According to r2SCAN meta-GGA, the (30-31) surface of WC-type VN in P-6m2 has a surface energy of 3.32 J m-2.

According to r²SCAN+rVV10, Lu3HfTe4 in Pm-3m has a volume of 26.3 Å³/atom.

According to r²SCAN+rVV10, MgAl2Te4 in I-4 has a volume of 32.2 Å³/atom.

At the r2SCAN meta-GGA level, marcasite FeTe2 in Pnnm (temperature: 300) shows a maximum directional lattice thermal conductivity at room temperature from the Boltzmann transport equation with r2SCAN of 19.39 W/m-K, a κ_L (avg., isotopically pure, 300 K, r2SCAN-BTE) of 19.77 W/m-K, a proportion of heat-carrying phonon scattering due to four-phonon interactions in an r2SCAN BTE calculation at room temperature of 3.0 %, a cutoff MFP giving half of the total lattice thermal conductivity at room temperature by the BTE with the r2SCAN meta-GGA of 90.0 nm, a lattice thermal conductivity along the a axis at room temperature from the Boltzmann transport equation with r2SCAN of 19.39 W/m-K and a lattice contribution to the thermal conductivity along b at room temperature (Boltzmann transport, r2SCAN meta-GGA) of 17.49 W/m-K. In the lab, it shows a thermal conductivity of 3.36 W/(m K) (polycrystal, 300 K, measured total).

At the Boltzmann equation in PET-MAD, on a structure that the potential relaxed and DFT didn't level, Hg2 Sb2 Sr1 in #141 (temperature: 300) shows a fractional contribution of the wave-like channel to κ_ph at room temperature from the BTE using a machine-learning potential (MLP) of 10.17 %, a relative weight of the four-phonon channel in the scattering of phonons that carry heat, from MLIP-based Boltzmann transport at room temperature of 25.7 %, a Λ_50 at room temperature (phonon BTE, MLIP) of 5.3 nm, a lattice thermal conductivity along the a axis at room temperature from the Boltzmann transport equation with a machine learning interatomic potential of 1.22 W/m-K, a MLIP-based phonon thermal conductivity in the b direction at room temperature from Boltzmann transport theory of 1.22 W/m-K and a lattice thermal conductivity κ_L in the c direction at room temperature from the phonon BTE with a machine learning interatomic potential of 0.37 W/m-K.

According to r2SCAN meta-GGA, an Al4 Be1 Mg1 Mn2 Mo3 O16(10-12) slab in #156 (remark: may be polar) has a surface energy of 1.46 J m-2.

At the r2SCAN meta-GGA level, Al1 Fe5 Si3 V1 in #160 shows a volume of 10.6 Å³/atom.

According to r²SCAN, from the Fermi surface, Ag5Te4 in Pmm2 has a mean intraband plasma frequency of 3.52 eV.

At the r2SCAN meta-GGA level, a Be1 N2 W1(0001) slab in #186 (remark: may be polar) shows a surface energy of 2.38 J m-2.

According to r2SCAN meta-GGA, Ga3 Pt5 in #65 has a density of 16.53 g cm⁻³, an energy above the lowest-energy combination of other phases of 25 meV per atom, a cohesive energy E_c of 5.18 eV per atom and a density of states at the Fermi level of 0.34 per eV per atom.

At the DD-r²SCANH with spin-orbit coupling level, K1 O6 V1 W1 in #19 shows an energy by which the lowest direct gap exceeds the band gap with the DD-r2SCANH functional of 0.03 eV.

At the AMSET without the carriers' screening of phonons (r²SCAN's bands fitted to HSE06's, with spin-orbit coupling) level, YBiTe3 in Fddd (temperature: 600, bands: hse06, carriers: holes, doping: 19) shows a hole mobility at 600 K (AMSET) of 27 cm2/V·s, an AMSET hole mobility along the second-best axis at 600 K of 26 cm2/V·s, a ratio of POP to total scattering rate for holes in the pristine crystal at T = 600 K of 99 %, an intrinsic hole–polar-phonon scattering rate at 600 K of 166.6 per ps, an AMSET-calculated mobility at 600 K for a hole concentration of 10¹⁹ cm⁻³ of 25 cm2/V·s and a σ (p = 10¹⁹ cm⁻³, 600 K, AMSET) of 41 S/cm.